First-principles data

Q: What does Boltzmann equation in r2SCAN+rVV10 give for BrLaSe (P2$_1$/c, no. 14) (temperature: 300)?
A: The mean lattice thermal conductivity at 300 K by the Boltzmann equation in r2SCAN is 1.13 W/(m K), the lattice thermal conductivity in r2SCAN with dispersion forces at 300 K in the worst direction is 0.80 W/(m K), the ratio of the lattice thermal conductivity in r2SCAN with dispersion forces at 300 K in the best direction to that in the worst is 1.8, the mean width of the phonons, as a share of their frequency, in r2SCAN with dispersion forces at 300 K is 2.6 % and the share of the lattice thermal conductivity that is tunnelling between modes at 300 K by the Boltzmann equation in r2SCAN is 14.00 %.

Task: estimate the r2SCAN+rVV10 result for Ba$_3$(PO$_4$)$_2$ (tribasic barium phosphate) (R$\bar{3}$m, no. 166).
Answer: bulk modulus 87 GPa

Task: estimate the r2SCAN result for Ba$_3$MoO$_6$ (P2$_1$/c, no. 14).
Answer: formation energy -2.8 eV/atom

Task: estimate the r2SCAN result for Mg$_2$N$_3$Nb (C2/m, no. 12).
Answer: electronic permittivity by r2SCAN 8.35

Q: What does Boltzmann equation in r2SCAN, with Cd's mass set to 200.6 give for Mg14CdZnO16 (P4/mmm) (temperature: 300, grain: 20, mass of: Cd, mass: 200.6)?
A: The share of the heat-carrying phonons' scattering that is by four-phonon collisions at 300 K by the Boltzmann equation in r2SCAN, with one element's mass changed is 5.0 %, the free path beyond which half of the heat is carried at 300 K by the Boltzmann equation in r2SCAN, with one element's mass changed is 140.0 nm, the lattice thermal conductivity along a at 300 K by the Boltzmann equation in r2SCAN, with one element's mass changed is 12.49 W/(m K), the lattice thermal conductivity along b at 300 K by the Boltzmann equation in r2SCAN, with one element's mass changed is 12.49 W/(m K), the lattice thermal conductivity along c at 300 K by the Boltzmann equation in r2SCAN, with one element's mass changed is 13.68 W/(m K) and the mean lattice thermal conductivity in grains of 20 nm at 300 K by the Boltzmann equation in r2SCAN, with one element's mass changed is 4.75 W/(m K).

Task: estimate the HSE06, without spin-orbit coupling result for AlCaNdO$_4$ (I4mm, no. 107) (remark: 4f levels left out).
Answer: calculated band gap in the photodiode 4.61 eV

Task: estimate the strained cells' levels (r2SCAN, without spin-orbit coupling) result for AlSb (F-43m).
Answer: electrons' deformation potential 2.3 eV

Task: estimate the r2SCAN+rVV10 result for Zn3(AsO4)2 (P21/c).
Answer: volume 12 Å³/atom
Measurements on it find a volume of 11.87 Å³/atom (diffraction).